Simulation summary

B2Te5 in #87; GGA-PBEsol (remark: doubtful: it includes the strain energy of another functional's geometry); energy of formation 0.2 eV/atom
ordered Sn0.25Ge0.75O2 in #5; r²SCAN; energy of formation -1.7 eV/atom
SnSi3 in P3m1; LDA (remark: doubtful: it includes the strain energy of another functional's geometry); energy of formation 0.1 eV/atom
YScAl4N6 in #8; LDA (remark: doubtful: it includes the strain energy of another functional's geometry); energy of formation -1.7 eV/atom
ordered CuGaSe0.5S1.5 in #139; GGA-PBEsol; energy of formation -0.3 eV/atom
D022-TiGa3 in I4/mmm; GGA-PBEsol (remark: doubtful: it includes the strain energy of another functional's geometry); energy of formation -0.4 eV/atom
GeSi2C2Sn in Cm; GGA-PBE (remark: doubtful: it includes the strain energy of another functional's geometry); energy of formation 0.4 eV/atom
MgCdZnO3 in #8; GGA-PBEsol; energy of formation -1.7 eV/atom
Li2H2SO5 in #4; GGA-PBEsol; energy of formation -1.7 eV/atom; vs measured: formation enthalpy = -1736 kJ/mol (298.15 K, National Bureau of Standards evaluation of thermochemical measurements)
TiNb2TaAl8 in #8; PET-OMAD-S (machine-learned potential); energy of formation -0.3 eV/atom
Co2ZrSi2 in #139; GGA-PBEsol; energy of formation -0.9 eV/atom
TiMo5 in #10; PW91 (remark: doubtful: it includes the strain energy of another functional's geometry); energy of formation -0.1 eV/atom
Ta2Ga3 in P4/m; r²SCAN (remark: doubtful: it includes the strain energy of another functional's geometry); energy of formation -0.2 eV/atom
Li3Sb in #221; MACE-MPA-0 (machine-learned potential); energy of formation -0.5 eV/atom
Ag2AlF5 in #123; RPBE; energy of formation -2.3 eV/atom
Cd2YBiO4Br2 in #6; GGA-PBEsol; energy of formation -1.7 eV/atom